Compound & Space group & System & Functional & Remark & Result & experiment \\
\hline
MnNiPdPt & Pmmm, No. 47 & - & PBEsol & - & mean atomic volume 13.2 Å³ per atom & - \\
CMo$_{2}$N$_{4}$Nb$_{3}$ & Amm2, No. 38 & (001) in-plane biaxial strain of -0.75% & SevenNet-0 (machine-learned potential) & - & energy relative to the unstrained structure 2.277 meV atom⁻¹; ⟨σ$_{∥}$⟩ (tension positive) -4.520 GPa & - \\
BaO$_{6}$SrZr$_{2}$ & Cmmm, No. 65 & - & revPBE & doubtful: it includes the strain energy of another functional's geometry & energy relative to the Amm2 phase -0.90 meV atom⁻¹ & - \\
trigonal C1 Mo1 N3 Ta1 V2 & No. 156 & - & PBE & - & enthalpy of formation -0.68 eV/atom & - \\
lead(II) sulfide (PbS) & - & two-dimensional structure & PBE & - & ionization potential 4.49 eV & - \\
MgMnSSe & Pmm2 & - & PBE & not the ground state & effective mass of electrons 1.58 mₑ & - \\
GeSb$_{2}$Se$_{2}$Te$_{2}$ & - & two-dimensional structure & r2SCAN & doubtful & ionization potential 5.24 eV & - \\
beta′-AgZn & - & - & r2SCAN & - & mean atomic volume 15.5 Å³ per atom & volume 15.72 Å³/atom (diffraction) \\
Fe$_{3}$Y & R$\bar{3}$m, No. 166 & under uniaxial strain of -0.75% in the [0001] direction & CHGNet 0.3.0 (machine-learned potential) & - & energy relative to the unstrained structure 0.296 meV atom⁻¹; uniaxial stress (+ tensile, − compressive) -0.847 GPa & - \\
AlGa$_{3}$InSb$_{5}$ & R3m, No. 160 & (0001) in-plane biaxial strain of -2% & PBE & - & energy relative to the unstrained structure 8.249 meV atom⁻¹; ⟨σ$_{∥}$⟩ (tension positive) -2.117 GPa & - \\
Mo$_{3}$NbSe$_{8}$ & P$\bar{6}$m2, No. 187 & - & GFN1-xTB (tight binding) & doubtful: it relaxed to a cell whose proportions differ from the given one's by over 8% & mean atomic volume 19.4 Å³ per atom & - \\
1T-tungsten disulphide & - & - & LDA & - & N(E) within ~0.2 eV of E$_{F}$ 0.374 states/eV per atom; mean carrier speed at the Fermi energy 4.439 10⁵ m/s & - \\
AlN$_{8}$Sc$_{5}$Y$_{2}$ & P4/mmm, No. 123 & - & r2SCAN & - & single-crystal elastic constant C13 114.7 GPa; single-crystal elastic constant C33 411.3 GPa; single-crystal elastic constant C44 157.2 GPa; Poisson's ratio from the Hill-averaged bulk and shear moduli 0.203; speed of sound (longitudinal, polycrystalline) 9.184 km/s; polycrystalline transverse sound velocity 5.606 km/s & - \\
GaIn$_{3}$Se$_{4}$ & P3m1, No. 156 & - & PBE+D3(BJ) & - & enthalpy of formation -0.48 eV/atom & - \\
Al$_{5}$As$_{2}$P$_{2}$Sb & I$\bar{4}$m2, No. 119 & - & PET-OMAD-S+D3(BJ) (machine-learned potential) & - & mean atomic volume 22.3 Å³ per atom & - \\
orthorhombic zinc silicon nitride & Pna2$_{1}$, No. 33 & under uniaxial strain of +1% in the [100] direction & optB88-vdW & - & mean atomic volume 10.6 Å³ per atom & - \\